DFT results

formula	space group	case	functional	remark	result	experiment
Sr2Zn4Ga3Sn	P-4m2	-	PET-MAD-S 1.6 (machine-learned potential)	-	softest optical mode frequency at q = 0 (negative if unstable) 44.41 cm^-1	-
alpha-BaCu2Se2	-	+3% biaxial strain in (001), no Poisson relaxation	DFT-LDA	-	computed electronic band gap 0.5 eV	unstrained BaCu2Se2 (Pnma): band gap 1.63 eV (diffuse reflectance)
NbPt2	Immm, #71	-	LDA+SOC	doubtful: it includes the strain energy of another functional's geometry	ΔHf -0.7 eV/atom	-
YAgO3	R-3c, #167	-	r2SCAN+rVV10	doubtful: it includes the strain energy of another functional's geometry	ΔHf -1.9 eV/atom	-